DFT results

When Cd₃MgSe₄ in C2/m, monoclinic is calculated with PET-OMat-S (machine-learned potential) (remark: without LO-TO splitting), the highest-frequency Γ mode without LO–TO splitting is 207 cm^-1.
We ran PBEsol on TiCu₂Li₂S₄ in I4̄2m, tetragonal (remark: without LO-TO splitting) and found that its highest-frequency Γ mode without LO–TO splitting is 458 cm^-1.
When Ag4SnSb in P4/mmm (+1.5% biaxial strain in the (110) plane) is calculated with HSE06 (remark: doubtful: the k-mesh, or the interpolation on it, may be too coarse; without LO-TO splitting), the highest-frequency Γ mode without LO–TO splitting is 138 cm^-1.
We ran HSE06 on LiNiYSi₂ in I4̄m2, tetragonal (remark: without LO-TO splitting) and found that its highest-frequency Γ mode without LO–TO splitting is 533 cm^-1.
We ran r2SCAN on wurtzite zinc selenide (-0.5% uniaxial strain along [11-20]) (remark: without LO-TO splitting) and found that its highest-frequency Γ mode without LO–TO splitting is 214 cm^-1. In experiments on unstrained ZnSe (zinc blende, F-43m), the highest zone-centre phonon is 205 cm⁻¹ (powder, 300 K, Raman scattering).
When PbMg₂GeP₄ in I4̄, tetragonal is calculated with MACE-MPA-0 (machine-learned potential) (remark: without LO-TO splitting), the highest-frequency Γ mode without LO–TO splitting is 340 cm^-1.
We ran r2SCAN on ScLa₃S in Pm3̄m, cubic (remark: without LO-TO splitting) and found that its highest-frequency Γ mode without LO–TO splitting is 322 cm^-1.
When Ga₂AgPt₂ in P3̄m1, trigonal is calculated with PBEsol (remark: without LO-TO splitting), the highest-frequency Γ mode without LO–TO splitting is 212 cm^-1.
When CsKPdGe2 in P-6m2 (-1% biaxial strain in the (10-10) plane) is calculated with r2SCAN (remark: without LO-TO splitting), the highest-frequency Γ mode without LO–TO splitting is 413 cm^-1.
We ran PET-OMAD-S (machine-learned potential) on CuTi₆Te₂ in P6̄2m, hexagonal (remark: without LO-TO splitting) and found that its highest-frequency Γ mode without LO–TO splitting is 292 cm^-1.
When NiTa₂ in I4/mmm, tetragonal is calculated with HSE12s (remark: without LO-TO splitting), the highest-frequency Γ mode without LO–TO splitting is 192 cm^-1.
When FeScO₃ in Amm2, orthorhombic is calculated with CHGNet 0.3.0 (machine-learned potential) (remark: not the ground state; without LO-TO splitting), the highest-frequency Γ mode without LO–TO splitting is 569 cm^-1.
When InAlK₂O₄ in P2/m, monoclinic is calculated with r2SCAN+D3(BJ) (remark: without LO-TO splitting), the highest-frequency Γ mode without LO–TO splitting is 576 cm^-1.
We ran r2SCAN on IrNiMg₂ in Fm3̄m, cubic (remark: without LO-TO splitting) and found that its highest-frequency Γ mode without LO–TO splitting is 342 cm^-1.
When InSb₂O₄Br in P4/mmm, tetragonal is calculated with MACE-MPA-0 (machine-learned potential) (remark: without LO-TO splitting), the highest-frequency Γ mode without LO–TO splitting is 540 cm^-1.
We ran PET-OMat-S (machine-learned potential) on GaHf₂N in P6₃/mmc, hexagonal (+0.5% uniaxial strain along [1-100]) (remark: without LO-TO splitting) and found that its highest-frequency Γ mode without LO–TO splitting is 533 cm^-1.